First-principles data

* La5IrS4 in I4/m, #87: DFT (r2SCAN) atomic volume 26.2 A^3/atom
* CsPbLaF6 in Imm2, #44: DFT (r2SCAN) atomic volume 18.9 A^3/atom
* Zr3Rh in I-42m, no spin: DFT (r2SCAN) atomic volume 20.6 A^3/atom
* Sc4Ir2Pt in Fd-3m, #227: DFT (r2SCAN) atomic volume 19.3 A^3/atom
* Sr2SnS4 in Ama2, #40: hybrid DFT (HSE06) atomic volume 27.4 A^3/atom; vs lab value: volume 26.61 Å³/atom (diffraction)
* Ti3C2 in P-3m1: DFT (r2SCAN) atomic volume 12.1 A^3/atom
* Mn2VGa in Fm-3m, #225: DFT (r2SCAN) atomic volume 13.8 A^3/atom; vs lab value: volume 14.15 Å³/atom (diffraction)
* Ca2AlGe in Amm2, #38: DFT (r2SCAN) atomic volume 26.3 A^3/atom
* VPt3 in Pm-3m: DFT (r2SCAN) atomic volume 14.8 A^3/atom; vs lab value: volume 14.49 Å³/atom (diffraction)
* Ca2MnAs2 in Ibam, #72: r2SCAN+rVV10 atomic volume 23.7 A^3/atom
* MgZnSi2P4 in I-4: DFT (r2SCAN) atomic volume 19.9 A^3/atom
* calcium ferrite-type SrSc2O4: DFT (r2SCAN) atomic volume 12.5 A^3/atom